Computed values

hexagonal CsZnF₃ (P6₃/mmc, hexagonal)
functional: HSE06, on the structure from r2SCAN
high-frequency dielectric constant (HSE06): 2.45

LiZnGaSi3AsSe (R-3m)
functional: r2SCAN
magnetization M: 0.00 μB per atom

tetragonal Ba₂Zn(1 0 7) surface (I4/mmm, tetragonal)
functional: r2SCAN+rVV10
γ_surf: 0.47 J/m²

spinel ZnCo₂S₄
functional: HSE06
theoretical Eg^dir: 2.49 eV

TaNbN2 (P-6m2), spin-orbit: if heavy
functional: Ziman's formula (on r2SCAN's electron-phonon coupling, with PBEsol's spin-orbit correction)
phonon-limited TCR at 300 K: 0.501 % per K

tetragonal BeGa₂O₄ (I-42d, tetragonal)
functional: a learned potential, Reuss's bound at 300 K, on a structure that the potential relaxed and DFT didn't
MLFF Reuss bound on the bulk modulus at T = 300 K: 150.1 GPa

tetragonal Au₂S (P4/nmm, tetragonal)
functional: r2SCAN+rVV10
volume per atom: 22.5 A^3/atom
experimental value: Au2S (Pn-3m): volume = 21.09 Å³/atom (diffraction)

tetragonal Cu₃Hg₂Ga₃Sn₄Se₁₆ (P-4, tetragonal)
functional: r2SCAN
ρ_calc: 5.71 g/cm3
signed distance to the hull of all other phases (positive above): 29 meV per atom
cohesive energy Ec: 3.10 eV per atom

cubic Ag₆O₈(SO₄) (F-43m, cubic)
functional: r2SCAN
ρ_calc: 6.03 g/cm3
signed distance to the hull of all other phases (positive above): 163 meV per atom
cohesive energy Ec: 3.13 eV per atom

orthorhombic MnFeSi₄ (Cmce, orthorhombic)
functional: r2SCAN
volume per atom: 12.6 A^3/atom

cubic LiBa₄Ir₃N₆ (Im-3m, cubic)
functional: r2SCAN
bulk modulus B0: 60 GPa

rhombohedral Sr₂N (R-3m, rhombohedral)
functional: PBEsol
300 K nanowire resistivity for a square cross section 8 nm on a side: 30.4 micro-ohm cm

triclinic FeVO₄ (P-1, triclinic)
functional: HSE06, on the structure from r2SCAN+U, of the electrons alone, at long wavelengths
optical birefringence: 0.069
index of refraction (n): 2.121

triclinic AgAlSi₂AsP₃(1 -1 0) surface (P1, triclinic)
functional: r2SCAN
remark: may be polar
γ_surf: 0.86 J/m²

orthorhombic Ac₂InN₃ (Pnma, orthorhombic)
functional: r2SCAN
shear modulus: 57 GPa
Young's modulus (Y): 146 GPa

beta-Si₃N₄ (P6₃/m, hexagonal)
functional: TASK
theoretical Eg,dir^TASK − Eg,fund^TASK: 0.23 eV